Calculations on ZnSc2S4 (space group Fd-3m) with DFT (r2SCAN) yield a r2SCAN electronic dielectric constant of 6.91. With DFT (r2SCAN), we obtain for KTaF6 (space group P4_2/mcm) a r2SCAN electronic dielectric constant of 2.00. Calculations on Li2Cu2ThS4 (space group R-3m) with DFT (r2SCAN) yield a r2SCAN electronic dielectric constant of 7.30. With DFT (r2SCAN), we obtain for Li2SiTeO6 (space group P-31c) a r2SCAN electronic dielectric constant of 3.22. With DFT (r2SCAN), we obtain for BaSe2 (space group P6_3/mmc) a r2SCAN electronic dielectric constant of 4.53. Calculations on Cs2PoBr6 (space group Fm-3m) with DFT (r2SCAN) yield a r2SCAN electronic dielectric constant of 3.78. Calculations on chalcopyrite AgGaS2 (space group I-42d) with DFT (r2SCAN) yield a r2SCAN electronic dielectric constant of 6.27. As measured, it has an electronic permittivity of 5.7 (optical reflectivity). Calculations on NbS4 (space group P-1) with DFT (r2SCAN) yield a r2SCAN electronic dielectric constant of 7.05. Calculations on RbB(OH)4 (space group I-4) with DFT (r2SCAN) yield a r2SCAN electronic dielectric constant of 2.30. With DFT (r2SCAN), we obtain for BaCaIrH5 (space group P4/nmm) a r2SCAN electronic dielectric constant of 7.36. Calculations on Si2O3(OH)2·2H2O (space group Cc) with DFT (r2SCAN) yield a r2SCAN electronic dielectric constant of 1.95. Calculations on Ba2HfSnO6 (space group Fm-3m) with DFT (r2SCAN) yield a r2SCAN electronic dielectric constant of 4.19. Calculations on Hg4OF6 (space group Fd-3m) with DFT (r2SCAN) yield a r2SCAN electronic dielectric constant of 4.34. Calculations on HfTiO4 (space group P2/c) with DFT (r2SCAN) yield a r2SCAN electronic dielectric constant of 5.39. Calculations on K2PdBr2F2 (space group Pmm2) with DFT (r2SCAN) yield a r2SCAN electronic dielectric constant of 2.92. With DFT (r2SCAN), we obtain for TaI3Br (space group C2/m) a r2SCAN electronic dielectric constant of 6.19. With DFT (r2SCAN), we obtain for Pb3(CO3)2F2 (space group C2) a r2SCAN electronic dielectric constant of 3.95.